Formula; Space group; Theory; Remark; Result; measured
TaNi; Pm-3m; DFT (LDA); doubtful; Fermi-surface average of vF 3.653 10⁵ m/s; -
Fe7Co; #139; SevenNet-0 (machine-learned potential); -; "G_VRH 45.80 GPa; isotropic Young's modulus in the Voigt–Reuss–Hill (VRH) scheme 118.2 GPa; elastic stiffness c11 235.0 GPa; elastic stiffness c12 -11.00 GPa; elastic stiffness c13 75.53 GPa; elastic stiffness c33 107.9 GPa"; -
Co2Pt3Cu2; #160; EAM (force field); -; "elastic stiffness c44 47.94 GPa; Poisson's ratio from the Hill-averaged bulk and shear moduli 0.366; longitudinal sound speed in the polycrystalline material 4.116 km s⁻¹; isotropic aggregate VS 1.895 km s⁻¹; Debye temperature (elastic) 270.2 K"; -
USb2 (uranium diantimonide); #129; DFT (r2SCAN); -; "electronic density of states near the Fermi level (within about 0.4 eV) 0.918 states/eV per atom; largest local spin magnetic moment μ_spin 2.023 Bohr magnetons"; ordered moment = 1.9 μB (for U, at a low temperature, by neutron diffraction, on a single crystal)